Computed values

[HSE12s] monoclinic La1 Lu1 S1 Se1 (Cm): cell volume per atom = 23.7 Å³ per atom
[HSE12] post-perovskite MgGeO3 (Cmcm), -0.5% biaxial strain in the (100) plane: computed lowest direct band-gap energy E_dir = 5.372 eV; vs measured: unstrained MgGeO3 (Pbca): optical gap = 5.68 eV (polycrystal, 295 K, diffuse reflectance)
[PBEsol+D3] monoclinic Au1 S2 Sb1 (Pm): computed band gap = 0.40 eV
[HSE] cubic F6 In2 Mn1 Zn1 (Fm-3m), (110) biaxial strain, ε = +2%: lowest optical phonon frequency at Γ (imaginary shown as negative) = -28.73 cm⁻¹
[MS-B86bl] tetragonal Ag2 Be1 Sn1 Te4 (I-42m), shear strain of +2.25% between the [100] and [001] directions: density of states N(E) averaged over approximately EF ± 0.2 eV = 0.144 states/eV per atom
[DFT-LDA] tetragonal Al4 Sr1 Zn3 (P4/mmm): density of states N(E) averaged over approximately EF ± 0.2 eV = 0.304 states/eV per atom
[PET-OMat-S (machine-learned potential)] tetragonal Co2 Ni1 W1 (P4/mmm): lowest optical phonon frequency at Γ (imaginary shown as negative) = 120.6 cm⁻¹
[HSE] Al7P2As3Sb2 (R3m): E_f = -0.51 eV per atom
[GGA-PBEsol] trigonal Cs3 F1 H2 (P-3m1) (remark: without LO-TO splitting): highest optical phonon frequency at Γ = 725 cm⁻¹
[HSE] rhombohedral Ag3 S1 Se3 Ta1 (R3m), (0001) biaxial strain, ε = -2.25%: computed lowest direct band-gap energy E_dir = 2.982 eV
[GGA-PBEsol] Sr4Te3 (R-3m), at 0.5 GPa: cell volume per atom = 38.8 Å³ per atom
[WC] tetragonal Pd2 Zr1 (I4/mmm), same cell size and shape as TiPd2 (remark: doubtful): avg. Fermi velocity vF = 4.073 10⁵ m/s
[r²SCAN] orthorhombic Ga2 N3 Sc1 (Imm2) (remark: without LO-TO splitting): highest optical phonon frequency at Γ = 648 cm⁻¹
[rigid-ion Morse (force field)] SrZnO2 (P3121): Hill shear modulus = 25.77 GPa, Hill-averaged Young's modulus = 70.33 GPa, elastic stiffness coefficient c11 = 131.8 GPa, elastic stiffness coefficient c12 = 82.45 GPa, elastic stiffness coefficient c13 = 64.49 GPa, elastic stiffness coefficient c33 = 104.6 GPa
[HSE] tetragonal Au1 Ga2 Zr1 (P4/mmm): density of states N(E) averaged over approximately EF ± 0.2 eV = 0.274 states/eV per atom, avg. Fermi velocity vF = 8.202 10⁵ m/s, Hill shear modulus = 55.22 GPa, Hill-averaged Young's modulus = 144.2 GPa, elastic stiffness coefficient c11 = 182.3 GPa, elastic stiffness coefficient c12 = 109.4 GPa
[r²SCAN] triclinic O12 Pb1 Sn7 (P1): average bond length from Sn to its 6 closest atoms = 2.408 Å